* monoclinic La₂Mn₁₃Fe₄B₂ in C2/m: DFT-PBE largest on-site spin moment 2.850 μ_B
* tetragonal BaMnSb₂ in I4/mmm, at 0.5 gigapascals: DFT-PBE largest on-site spin moment 3.762 μ_B [measured: BaMnSb2 (I4/mmm): ordered moment 3.95 μB (for Mn, at 4 K, by neutron diffraction, on a single crystal)]
* CrFeV2O8 in C2/m: DFT-r2SCAN largest on-site spin moment 4.110 μ_B
* rhombohedral ReAg₂Cl₆ in R-3, ε_biax = -0.8% in the (0001) plane: HSE06@PBE largest on-site spin moment 2.136 μ_B
* hexagonal Mn₂BiCl in P-6m2: r²SCAN+rVV10 largest on-site spin moment 4.262 μ_B
* monoclinic HfTi₂VO₈ in Cm, +3% biaxial strain parallel to (001), zero out-of-plane strain: PBE+U largest on-site spin moment 1.079 μ_B
* CuSe2O5 in C2/c, +1.5% biaxial strain in the (010) plane, other dimensions held: r²SCAN+D3(BJ) (remark: not the ground state; doubtful) largest on-site spin moment 0.647 μ_B, E(ε) − E(0) 0.537 meV/atom [measured: CuSe2O5 (C2/c): ordered moment 0.52 μB (for Cu, at 6 K, by neutron diffraction, on a single crystal)]
* layered perovskite Rb₂MnF₄, +1.5% biaxial strain parallel to (001), zero out-of-plane strain: DFT-PBEsol largest on-site spin moment 4.494 μ_B, E(ε) − E(0) 1.536 meV/atom, average of the two in-plane principal stresses (tension taken as positive) 1.354 GPa
* orthorhombic AgVTiO₄ in Cmcm: DFT-r2SCAN largest on-site spin moment 1.700 μ_B
* orthorhombic Sr₃Ti₂CrO₉ in Cmmm: PBE+U largest on-site spin moment 2.340 μ_B
* tetragonal HfVO₄ in P-4m2: PBEsol+U largest on-site spin moment 1.051 μ_B
* CdCl2-type CoCl₂ in R-3m, +1.6% axial strain along [11-20] at fixed cross-section: PBE+rVV10L largest on-site spin moment 2.526 μ_B [measured: unstrained CoCl2 (rhombohedral, R-3m): ordered moment 3 μB (for Co, neutron diffraction)]